1. cubic Zn2HfMg (Fm-3m), Cu on the Mg site (CuMg), 1/8 substitution: r²SCAN density of states within about 0.4 eV of the Fermi energy 0.291 states/eV per atom
2. HgP2 (Cm), (11-20) surface, 10.0 Å film: MS-PBEl (remark: doubtful: it includes the strain energy of another functional's geometry) surface energy per unit area 0.3 J/m^2
3. orthorhombic Ga2RbF7 (Cmmm): r²SCAN ρ_calc 4.705 g cm⁻³, average nearest-neighbor distance ⟨dNN⟩ 2.009 Å, cell parameter a 6.119 Å, unit-cell edge length b 10.78 Å, unit-cell edge length c 3.832 Å, average distance between Ga and its 7 nearest neighbours 1.990 Å
4. trigonal AlGaPAs (P3m1), neutral Al-on-P antisite (AlP), vs. pure elements, 36 atoms/cell: rSCAN (remark: doubtful: it includes the strain energy of another functional's geometry) formation energy E_f 4.2 eV
5. Ti2W2C3 (R3m), neutral W-on-Ti antisite (6-fold site), 28-atom cell: HISS density of states within about 0.4 eV of the Fermi energy 0.256 states/eV per atom
6. tetragonal Mo2WO6 (P4_2/mnm), (001) facet, 12.1 Å thick film: r²SCAN average nearest-neighbor distance ⟨dNN⟩ 1.954 Å, distance between the top and bottom atomic planes of the slab 10.93 Å, smallest interatomic separation 1.884 Å
7. NaYSSe (R3m), (11-20) surface, 4.0 Å film: GGA-PBEsol surface energy per unit area 0.7 J/m^2
8. monoclinic InSn2AgTe4 (P2/m), neutral missing Ag atom (VAg), vs. pure elements, 32 atoms/cell: GGA-PBEsol formation energy E_f 0.2 eV
9. orthorhombic GaZr3N (Cmcm), H on the N site (HN), 1/6 substitution: HSE substitution energy 3.8 eV
10. Ba2Sr2Ca3 (P-1), (010) surface, 17.0 Å film: SOGGA (remark: doubtful: it includes the strain energy of another functional's geometry) surface energy per unit area 0.5 J/m^2
11. Sr2Pt2Al3 (C2/m), (100) surface, 9.7 Å film: HSE density of states within about 0.2 eV of the Fermi energy 0.363 states/eV per atom
12. tetragonal Al4Nb2La (I4/mmm): r²SCAN cell parameter a 7.049 Å, unit-cell edge length c 5.468 Å, ρ_calc 5.289 g cm⁻³, average nearest-neighbor distance ⟨dNN⟩ 2.767 Å, smallest interatomic separation 2.708 Å
13. monoclinic Ni7Rh3 (C2/m), (110) facet, 13.8 Å thick film: r²SCAN density of states within about 0.2 eV of the Fermi energy 1.033 states/eV per atom, spin polarisation of the electronic states near the Fermi level -67.46 %, largest local magnetic moment (spin contribution) 1.123 μ_B
14. tetragonal Ru2LaGe2 (I4/mmm), (100) facet, 4.3 Å thick film: r²SCAN work function φ 4.2 eV
15. Fe3Al2Si3 (P-1), Ga substituting for Al (15-fold site), 1 in 8: r2SCAN+rVV10 calculated largest spacing between adjacent energy levels near the Fermi level 0.409 eV, calculated gap between the highest occupied and lowest unoccupied levels 0.409 eV [expt.: undoped Fe3Al2Si3 (P-1): band gap = 0.18 eV (polycrystal, Arrhenius plot of resistivity)]
16. tetragonal RhNbBaAs2 (I-4m2), (100) facet, 12.2 Å thick film: r²SCAN surface energy per unit area 1.2 J/m^2
17. trigonal In2Ti6O (P-3m1), (10-10) facet, 5.1 Å thick film: GGA-PBEsol surface energy per unit area 1.8 J/m^2
18. trigonal ZnCo2ScGe2 (P-3m1), Ga on the Zn site (GaZn), 1/6 substitution: HSE substitution energy -0.2 eV
19. In2Ga5P2As5 (P1), Ge substituting for In (next to 4 As), 1 in 4: vdW-DF (remark: doubtful: it includes the strain energy of another functional's geometry) substitution energy 0.8 eV
20. monoclinic TiCsSe2 (C2/c): LDA magnetic moment 0.2 μB/atom
21. HfZr2W3N6 (P3): HSE (remark: doubtful: it includes the strain energy of another functional's geometry) energy relative to the composition-weighted average of HfWN2 and ZrWN2 in their P-6 forms -0.617 meV per atom
22. tetragonal PbSr3Te4 (P4/mmm): GGA-PBEsol minimum optical phonon frequency ω_min at the Γ point (imaginary modes negative) 22.82 cm-1, mean high-frequency relative permittivity 9.716, mean long-wavelength refractive index 3.117
23. Sc2Pd3Al (P-3m1), (10-10) surface, 3.9 Å film: GGA-PBEsol density of states within about 0.2 eV of the Fermi energy 0.736 states/eV per atom
24. Ga8Te3Se5, free-standing 2D crystal: LDA+SOC (remark: doubtful) conduction band minimum below the vacuum level 4.5 eV